Within r2SCAN, Ga2ZnSr(001) surface in No. 63 (6.7 Å film) is found to have a work function Φ of 2.50 eV.

MoTi2Ge2(100) surface in No. 127 (13.2 Å film) was studied in LDA, where its work function Φ equals 4.19 eV.

Zr2Sr2Sb2OF2(100) surface in No. 139 (6.5 Å film) was studied in BLYP, where its work function Φ equals 2.03 eV.

Within PBEsol, the (100) surface of CoPt2Cu4 in Immm (4.0 Å film) is found to have a work function Φ of 4.85 eV.

Within MGGAC, AgYCa2(110) surface in No. 99 (7.7 Å film) is found to have a work function Φ of 2.96 eV.

The (100) surface of ScMo5 in C2/m (19.1 Å film) was studied in OFR2, where its work function Φ equals 3.93 eV.

Within HSE06, the (100) surface of TiTa in P4/nmm (11.4 Å film) is found to have a work function Φ of 3.51 eV.

AuPt4(100) surface in No. 87 (9.4 Å film) was studied in HSE06, where its work function Φ equals 5.42 eV.

InAg2Mg8(010) surface in No. 44 (14.2 Å film) was studied in r²SCAN+D3(BJ), where its work function Φ equals 3.68 eV.

Rh2PrSi2(100) surface in No. 139 (6.1 Å film) was studied in PBEsol, where its work function Φ equals 3.96 eV.

Within HSE12s, the (010) surface of Fe3B in Pnma (9.8 Å film) (remark: doubtful) is found to have a work function Φ of 3.69 eV.

Within r²SCAN+SOC, the (101) surface of Ca2Rh in I4/mcm (9.2 Å film) is found to have a work function Φ of 2.88 eV.

AlNiHf(10-10) surface in No. 189 (11.8 Å film) was studied in PBEsol, where its work function Φ equals 3.97 eV.

Within r²SCAN+SOC, La2CaTe3(10-10) surface in No. 164 (3.9 Å film) is found to have a work function Φ of 3.72 eV.

CuRhCa3(001) surface in No. 59 (6.5 Å film) was studied in r2SCAN, where its work function Φ equals 3.35 eV.

VHfGe(100) surface in No. 129 (14.6 Å film) was studied in rev-vdW-DF2, where its work function Φ equals 4.29 eV.

Experiment gives IrSi (Pnma) a work function of 5.08 eV (photoemission in UHV). Within r2SCAN, iridium monosilicide(100) surface in No. 14 (16.8 Å film) is found to have a work function Φ of 5.06 eV.

Al4NiPtRu2(11-20) surface in No. 166 (4.2 Å film) was studied in PBEsol, where its work function Φ equals 4.89 eV.

Within PBEsol, IrV3Zr2(10-10) surface in No. 194 (13.3 Å film) is found to have a work function Φ of 3.76 eV.

Within LDA, the (010) surface of Ti3Pt2PdZn2Al in Amm2 (19.3 Å film) is found to have a work function Φ of 4.10 eV.

Within rev-vdW-DF2, the (101) surface of Sc2HfRu3 in P4/mmm (6.0 Å film) (remark: doubtful) is found to have a work function Φ of 3.83 eV.

Pt2RhRu3(11-20) surface in No. 156 (8.1 Å film) was studied in HSE03, where its work function Φ equals 4.81 eV.

Pd6Pt2V(100) surface in No. 69 (7.7 Å film) was studied in r²SCAN+SOC, where its work function Φ equals 4.93 eV.

Within MGGAC, TaTi2Ge(110) surface in No. 123 (9.4 Å film) is found to have a work function Φ of 4.64 eV.

AlCa2Si(010) surface in No. 38 (15.5 Å film) was studied in r²SCAN+D3(BJ)-ATM, where its work function Φ equals 3.40 eV.

The (100) surface of ScCuB in Cmcm (6.8 Å film) was studied in GAM, where its work function Φ equals 3.77 eV.

BiY4Te3(100) surface in No. 139 (15.3 Å film) was studied in HSE12s, where its work function Φ equals 3.08 eV.

A two-dimensional crystal of RuAg2Br6 was studied in r2SCAN, where its work function Φ equals 6.24 eV.

A (10-10) film of Y3PdAl3Si2 (about 12 Å thick (on the ordered crystal's own axes)) was studied in r2SCAN, where its work function Φ equals 2.86 eV.

Within MS-PBEl, the (10-10) surface of La6AlTe2 in P-62m (22.4 Å film) is found to have a work function Φ of 2.80 eV.

InZn2Mg3(110) surface in No. 123 (6.9 Å film) was studied in PBEsol (remark: doubtful: the cells may differ in a second way, such as a distortion that only some of them made, so their differences needn't come from the stated change), where its work function Φ equals 4.00 eV.

Within r2SCAN, Mo3Ta4(100) surface in No. 12 (10.1 Å film) is found to have a work function Φ of 4.13 eV.